We ran PBE+D3(BJ) on the (11-20) face of ordered Mg0.5Zn0.5O (space group P3m1) (8.2 Å slab) (remark: doubtful: it includes the strain energy of another functional's geometry) and found that its γ_surf is 1.50 J/m².

We ran PET-OMat-S (machine-learned potential) on Lu substituting for La in LaY3Se4 (space group Pm-3m) (1 in 4) and found that its substitutional energy is 0.33 eV.

We ran PBEsol+D3(BJ) on ordered In0.5Ga0.5S0.5Se0.5 (space group Cm) and found that its theoretical VBM–CBM gap is 0.68 eV.

We ran PBE on the (010) surface of Ga3Al3As3Bi2Sb (space group Cm) (6.4 Å film) and found that its IP is 4.77 eV.

When neutral antisite Al on the C sublattice in TiNbAlC (space group P-6m2) (32-atom supercell at +0.5% equibiaxial strain parallel to (0001), pure elements as reservoirs) is calculated with PET-MAD-S 1.6 (machine-learned potential), the defect formation energy is 6.50 eV.

In the lab, Ge (Fd-3m) shows a volume of 22.64 Å³/atom (298 K, diffraction). When diamond-cubic germanium is calculated with PBEsol, the mean atomic volume is 23.0 Å³ per atom.

We ran revPBE+D3 on a (0001) film of magnesium metastannate (MgSnO3) (~10 Å thick, outermost Mg replaced by Zn) and found that its IP is 6.73 eV.

When substitutional S on the N site (site 2 of 3) in NbMo3CN3 (space group P3m1) (1 of 12 replaced) is calculated with PBEsol, the electronic density of states near the Fermi level (within about 0.4 eV) is 0.397 states/eV per atom.

We ran LDA on substitutional C on the N site in magnesium germanium nitride (MgGeN2) (space group R-3m) (1 of 14 replaced) and found that its total magnetic moment per cell is 1 μB and its max. atomic spin moment m_s is 0.414 μB.

We ran PBE on the (110) face of CuZnSn (space group Fmmm) (9.1 Å slab) and found that its electronic density of states near the Fermi level (within about 0.2 eV) is 0.382 states/eV per atom.

When LiCaP (space group P31m) is calculated with r2SCAN, the cell length a is 6.986 Å and the c-axis lattice parameter is 4.140 Å.

We ran PBE on a (10-10) film of molybdenum phosphide (MoP) (~14 Å thick, outermost P replaced by As) and found that its electronic density of states near the Fermi level (within about 0.2 eV) is 0.524 states/eV per atom.

We ran r²SCAN+rVV10 on a (001) film of MoPt2 (~12 Å thick, outermost Pt replaced by Ni) and found that its electronic density of states near the Fermi level (within about 0.2 eV) is 1.001 states/eV per atom.

We ran PBE+D3(BJ) on substitutional Bi on the Ge site (next to 1 Ge and 3 Sn) in SnGeSi (space group P3m1) (1 of 8 replaced) (remark: doubtful) and found that its electronic density of states near the Fermi level (within about 0.4 eV) is 0.156 states/eV per atom.

When the (001) face of B20 manganese monosilicide (space group P213) (6.8 Å slab) is calculated with PBEsol, the electronic density of states near the Fermi level (within about 0.2 eV) is 0.629 states/eV per atom, the spin polarization ratio near the Fermi energy is -32.22 % and the max. atomic spin moment m_s is 2.769 μB.

We ran MACE-MPA-0 (machine-learned potential) on NaBaPbReO6 (space group F-43m) and found that its E_form is -1.97 eV atom⁻¹.

We ran PBEsol on the (010) face of orthorhombic nickel germanide (3.4 Å slab) and found that its average nearest-neighbor distance is 2.354 Å, its film thickness (nucleus to nucleus) is 2.620 Å and its smallest interatomic separation is 2.354 Å.

We ran PBE on the (100) surface of LaFe2Si2 (space group I4/mmm) (8.1 Å film) (remark: doubtful) and found that its work function φ is 4.11 eV.

We ran PBE on the (11-20) face of NbMoN2 (space group P3m1) (7.3 Å slab) and found that its electronic density of states near the Fermi level (within about 0.2 eV) is 0.623 states/eV per atom.

When Li2TaNbO6 (space group R-3) is calculated with PBEsol (remark: without LO-TO splitting), the top zone-centre optical mode is 890 cm-1.

When the (10-10) face of InGa5P3As3 (space group P31m) (12.0 Å slab) is calculated with PBE, the electron affinity χ is 3.89 eV.

We ran PBEsol on neutral antisite Mg on the Zn sublattice (site 3 of 4) in MgZn2O3 (space group P3m1) (vs. pure elements, 36 atoms/cell) and found that its defect formation energy is -2.46 eV.

We ran HSE06 on ordered Cs0.25Rb0.75Cl (space group Pm-3m) (remark: doubtful: it includes the strain energy of another functional's geometry) and found that its enthalpy of mixing ΔH_mix from the Fm-3m end members CsCl and RbCl is 10.14 meV/atom.

We ran PBEsol on ordered AlP0.4As0.6 (space group Cm) and found that its mean atomic volume is 21.9 Å³ per atom.